DFT results

AlP, (110) film, about 10 Å thick / hybrid DFT (HSE06) / VBM depth below vacuum: 6.2 eV
Te2MoO9 in P-3m1 / DFT (PBE) / calculated bandgap: 0.3 eV
HfZrTi2O8 in Pmmm / DFT (r2SCAN) / V/N: 12 Å³/atom
GaS in P6_3mc / r²SCAN+D3(BJ) / calculated bandgap: 1.9 eV; vs lab value: GaS (beta, hexagonal layered, P63/mmc): band gap 2.62 eV (single crystal, 10 K, optical transmission)
AlGaAs2 in Cm, (010) slab, 4.0 Å film / DFT (LDA) / VBM depth below vacuum: 5.8 eV
AgAl in P-6m2, V_Ag[0] defect, 36-atom cell, Al-rich / DFT (PBE) / formation energy E_f: 0.3 eV
Hf9Ta3In10 in C2/m / DFT (PBE) / V/N: 22 Å³/atom
GaAl3As4 in Amm2 / DFT (PBEsol) / ΔH_f: -0.4 eV/atom
Zn6Te4SSe in P-4m2 / Stillinger-Weber (force field) / V/N: 26 Å³/atom
NbRu2Al in P4/mmm / DFT (LDA) / near-Fermi-level density of states (DOS, window half-width ≈ 0.4 eV): 0.321 states/eV per atom
NbW6 in C2/m, (110) slab, 8.8 Å film / DFT (PBEsol) / near-Fermi-level density of states (DOS, window half-width ≈ 0.2 eV): 0.732 states/eV per atom
Cs2Se3 in Cmc2_1 / revTPSS / electron band mass: 0.54 m₀
Mg2Ti3O8 in P63mc, neutral Mg vacancy (4-fold site), 26-atom cell / DFT (PBE) / calculated maximum gap around the Fermi energy: 1.926 eV / calculated highest occupied to lowest unoccupied eigenvalue gap: 0.362 eV
SnPtSSe3 in P3m1, P substituting for S, 1 in 4 / vdW-DF-C09 (remark: doubtful: it includes the strain energy of another functional's geometry) / substitution energy: 1.3 eV
wurtzite ZnSe, (11-20) slab, 7.9 Å film / DFT (PBE) (remark: doubtful: it includes the strain energy of another functional's geometry) / specific surface energy: 0.3 J/m²; vs lab value: ZnSe (F-43m): surface energy 0.6 J/m² ((110) face, fracture energy, fracture experiments)
AgGaNBr in R3m, (11-20) slab, 8.3 Å film / hybrid DFT (HSE06) / electron affinity: 5.3 eV
BaNCSCl in P2_1/m / hybrid DFT (HSE06) / calculated maximum gap around the Fermi energy: 5.159 eV / calculated highest occupied to lowest unoccupied eigenvalue gap: 5.159 eV
TiO2(B), (001) slab, 12.4 Å film / DFT (LDA) / calculated minimum direct energy gap: 2.893 eV; vs lab value: bulk TiO2 (anatase, I41/amd): smallest direct gap 3.5 eV
BaMg2P2 in P-3m1, Rb substituting for Ba, 11.1% Rb / DFT (r2SCAN) / cell length a: 4.354 Å / unit cell dimension c: 7.653 Å / average distance from the impurity site to the 6 nearest atoms: 3.337 Å / lattice volume change on a per-atom basis: 0.319 %
Cd5S3Se2 in R3m, neutral Cd vacancy (site 2 of 5), 30-atom cell / DFT (PBEsol) (remark: doubtful: the moment doesn't fit the electron count, so bands are partly filled on this k-mesh) / total magnetization of the cell: 0.680 μ_B / largest atomic spin magnetic moment: 0.089 μ_B
Na2Mg2SbAs in Pmma, (110) slab, 4.5 Å film / DFT (LDA) (remark: doubtful: it includes the strain energy of another functional's geometry) / specific surface energy: 0.6 J/m²
Hf2S2SeTe in P3m1, neutral Hf vacancy (6-fold site), 24-atom cell, from the pure elements / DFT (r2SCAN) (remark: doubtful: it includes the strain energy of another functional's geometry) / formation energy E_f: 7.0 eV
PtCuAl4 in R-3m / DFT (r2SCAN) / cell length a: 4.112 Å / unit cell dimension c: 20.25 Å / mass density: 6.158 g/cm³ / mean distance to the closest neighbouring atom: 2.499 Å / shortest interatomic distance: 2.479 Å
ScInS3 in Cm / DFT (LDA) (remark: doubtful: it includes the strain energy of another functional's geometry) / ΔH_f: -1.3 eV/atom